Calculated properties

| crystal | symmetry | case | lab value | method | remark | volume [Å³ per atom] |
|---|---|---|---|---|---|---|
| AlIn₃N₆Sc₂ | No. 6 | +1% uniaxial strain along [100] | - | DFT (PBEsol) | - | 11.5 |
| Hf₂S₈TiZr | No. 21 | - | - | DFT (PBE) | - | 23.2 |
| HfTe₂ | No. 205 | - | - | DFT (PBEsol) | - | 28.7 |
| AlBa₂O₆Ta | No. 225 | - | - | SevenNet-l3i5 (machine-learned potential) | - | 13.1 |
| HfO₄Zr | No. 59 | -1.6% biaxial strain in the (001) plane | - | DFT-LDA | - | 10.4 |
| alpha-Ti | - | - | volume 17.66 Å³/atom (diffraction) | DFT (PBEsol) | - | 16.7 |
| BIn₅N₆ | No. 156 | - | - | DFT (PBEsol) | - | 13.9 |
| MoTi | No. 65 | -1% biaxial strain in the (001) plane | - | EAM (force field) | doubtful: it relaxed to a cell whose proportions differ from the given one's by over 8% | 16.3 |